Computed values

With CHGNet 0.3.0 (machine-learned potential), we obtain for AuNiO2 (space group C2/c) a volume of 12 Å3/atom.
With GFN1-xTB (tight binding), we obtain for ordered Sn<sub>0.5</sub>Si<sub>0.375</sub>Ge<sub>0.125</sub> (space group P3m1, No. 156) (+0.75% (0001) biaxial strain) a volume of 28 Å3/atom.
Calculations on Mg<sub>4</sub>Zn<sub>3</sub>O<sub>7</sub> (space group R-3m, No. 166) (-3% (0001) biaxial strain) with r²SCAN yield a m<sub>e</sub>* of 0.39 m_e.
Calculations on ordered ScHf<sub>0.5</sub>Zr<sub>1.5</sub>Zn<sub>3</sub> (space group I4mm, No. 107) (-2% (001) biaxial strain) with r2SCAN+SOC yield a density of states N(E) averaged over approximately E<sub>F</sub> ± 0.4 eV of 0.678 states/eV per atom.
With r²SCAN, we obtain for RbRuO<sub>3</sub> (space group R-3m, No. 166) a heat of formation of -1.4 eV/atom.
Calculations on InGaAlAs<sub>3</sub> (space group I4mm, No. 107) with GGA-PBEsol yield a calculated E<sub>g</sub> of 0.0 eV.
Calculations on KRuBi<sub>2</sub>O<sub>6</sub> (space group R3, No. 146) (-1.2% (0001) biaxial strain) with LDA yield a calculated E<sub>g</sub> of 0.0 eV.
With v2-sregTM, we obtain for ordered In<sub>0.6</sub>Al<sub>0.4</sub>As (space group C2/m, No. 12) a density of states N(E) averaged over approximately E<sub>F</sub> ± 0.2 eV of 0.470 states/eV per atom.
With r²SCAN, we obtain for SnZn7S7Se (space group P3m1) a m<sub>e</sub>* of 0.96 m_e.
With HSE, we obtain for K2AgMnBr6 (space group C2/m) (spins alternating (001) planes) a net magnetic moment μ of 0.0 μB/atom.
Calculations on Cu4ZnGe (space group P-1) with r²SCAN yield a density of states N(E) averaged over approximately E<sub>F</sub> ± 0.2 eV of 0.254 states/eV per atom.
Calculations on Y<sub>6</sub>O<sub>6</sub>TeS<sub>2</sub> (space group P-31m, No. 162) with MACE-MPA-0 (machine-learned potential) yield a heat of formation of -3.1 eV/atom.
Calculations on güggenite (MgCu<sub>2</sub>O<sub>3</sub>) (+1% [100] uniaxial strain) with GGA-PBEsol yield an E<sub>strain</sub> of 0.729 meV atom⁻¹ and a uniaxial stress σ (positive in tension) of 2.635 GPa.
With GGA-PBEsol, we obtain for ScTiMn<sub>4</sub> (space group F-43m, No. 216) (up-up-down-down spin configuration) an a-axis length of 6.741 Å, a density of 6.778 g cm⁻³ and a mean NN distance of 2.516 Å.
Calculations on Ga2CrTeO8 (space group Cmmm) (+1.2% equibiaxial strain in (001)) with HSE yield a calculated E<sub>g</sub> of 2.1 eV.
With r²SCAN, we obtain for RuAsSe (space group P2<sub>1</sub>, No. 4) (+3% (001) biaxial strain, out-of-plane dimension fixed) a calculated E<sub>g</sub> of 1.0 eV.
With MACE-MPA-0 (machine-learned potential), we obtain for Ba<sub>2</sub>SrRuO<sub>6</sub> (space group R-3, No. 148) a G<sub>Hill</sub> of 15.25 GPa, an E<sub>Hill</sub> of 43.45 GPa, an elastic stiffness constant C<sub>11</sub> of 130.8 GPa, an elastic stiffness constant C<sub>12</sub> of 84.90 GPa, an elastic stiffness constant C<sub>13</sub> of 73.55 GPa and an elastic stiffness constant C<sub>33</sub> of 140.2 GPa.
With GFN1-xTB (tight binding), we obtain for TaMo<sub>3</sub>Se<sub>8</sub> (space group P-6m2, No. 187) (+0.8% (0001) biaxial strain) (remark: doubtful: it relaxed to a cell whose proportions differ from the given one's by over 8%) a density of states N(E) averaged over approximately E<sub>F</sub> ± 0.4 eV of 0.338 states/eV per atom, an E<sub>strain</sub> of 1.332 meV atom⁻¹ and a direction-averaged in-plane stress σ<sub>ip</sub> (positive for tension) of 1.246 GPa.
Calculations on Na<sub>2</sub>AlNiO<sub>4</sub> (space group P2/m, No. 10) (at a pressure of 2 GPa) with GGA-PBEsol (remark: not the ground state) yield a volume of 9 Å3/atom.
Calculations on NiAs-type IrSn (space group P63/mmc) (-0.75% biaxial strain in the (11-20) plane) with GGA-PBEsol yield a volume of 19 Å3/atom. In experiments on unstrained IrSn (P63/mmc), the volume is 19.05 Å³/atom (diffraction).
With SCAN, we obtain for Si<sub>3</sub>Ge<sub>4</sub> (space group C2/m, No. 12) (at a pressure of 4 GPa) (remark: doubtful) a m<sub>e</sub>* of 0.26 m_e.
Calculations on U<sub>2</sub>Zr (space group P6/mmm, No. 191) with LDA yield a density of states N(E) averaged over approximately E<sub>F</sub> ± 0.2 eV of 1.986 states/eV per atom and a ⟨v<sub>F</sub>⟩ of 1.994 10⁵ m/s.
With AM05, we obtain for SnGe5Se5Te (space group P2/m) a heat of formation of -0.2 eV/atom.
With GGA-PBEsol, we obtain for Y6ScGaN8 (space group P2/m) (+3% biaxial strain in the (001) plane) (remark: doubtful: the gap is so narrow that the bands may be inverted) a m<sub>h</sub>* (harmonic average over directions) of 0.364 m_e.